Computed values

| Compound | Symmetry | Case | measured | Theory | Result |
|---|---|---|---|---|---|
| NbPtS2Se2 | C2/m | - | - | rev-vdW-DF2 | formation energy from the elements -0.6 eV per atom |
| ordered GaP0.5As0.5 | Pmn2_1 | biaxially strained by +1% in the (001) plane | - | PBEsol | m_e* 0.06 m0 |
| YSc2InN4 | I4/mmm | - | - | PBEsol | m_e* 0.32 m0 |
| tin diselenide (SnSe2) | - | two-dimensional crystal, constrained to the SnS2 lattice | - | PBE | electron affinity χ 5.0 eV |
| MgZn2O3 | Cm | - | - | PBEsol | atomic volume 12 Å3/atom |
| ZrNiSi2 | P4mm | - | - | PET-OMat-S (machine-learned potential) | VRH shear modulus G 57.96 GPa; E_Hill 148.9 GPa; maximum zone-centre vibrational frequency of the computational cell 338.4 cm⁻¹ |
| Al4As3Sb | P3m1 | - | - | SevenNet-l3i5+D3(BJ) (machine-learned potential) | VRH shear modulus G 26.43 GPa; E_Hill 69.72 GPa; elastic modulus C11 100.4 GPa; elastic modulus C12 46.98 GPa; elastic modulus C13 42.01 GPa; elastic modulus C33 115.0 GPa |
| ordered Ba0.5Sr0.5Hf0.5Zr0.5O3 | P2/m | external pressure of 4 GPa | - | r2SCAN | maximum first-shell O–neighbour separation r_max 2.092 angstrom; volume change -2.359 % |
| BaSnNb2O6 | P4/mmm | biaxially strained by -3% in the (001) plane | - | PBEsol | lattice parameter a 3.933 angstrom; length of lattice vector c 8.253 angstrom; ρ_calc 6.997 g/cm^3; mean nearest-neighbour distance 2.149 angstrom; d_min(Sn–first shell) 2.781 angstrom; maximum first-shell Sn–neighbour separation r_max 2.836 angstrom |
| SnSiO4 | I41md | - | - | PBEsol | hole effective mass m_h* harmonically averaged over directions 1.372 m0; VRH shear modulus G 95.51 GPa; E_Hill 249.7 GPa; elastic modulus C11 412.1 GPa; elastic modulus C12 11.70 GPa |
| Ag2La2Si3O10 | I4/mmm | on the lattice of Na2La2Si3O10 | - | PBEsol | calculated direct band gap 1.752 eV |
| β-NaFeO2-type magnesium silicon nitride | - | - | MgSiN2 (Pna21): smallest direct gap = 6.35 eV (film, optical transmittance) | HSE06@PBE | calculated direct band gap 5.781 eV |
| Li9P2N | R-3m | biaxially strained by -1.5% in the (10-10) plane | - | PBEsol | length of lattice vector c 13.09 angstrom; ρ_calc 1.210 g/cm^3; mean nearest-neighbour distance 2.151 angstrom; d_min(Li–first shell) 1.879 angstrom; maximum first-shell Li–neighbour separation r_max 2.650 angstrom; (10-10) out-of-plane strain 0.303 % |
| Ga5P3As2 | I-4m2 | - | - | LDA | formation energy from the elements -0.4 eV per atom |
| VBiAl2O6 | R3 | on the lattice of ScBiAl2O6 | - | PBE | total magnetic moment per atom 0.2 μ_B/atom |
| YInF6 | P4/mmm | ε_biax = +1.5% in the (110) plane, all other strains zero | - | r2SCAN | m_e* 0.59 m0 |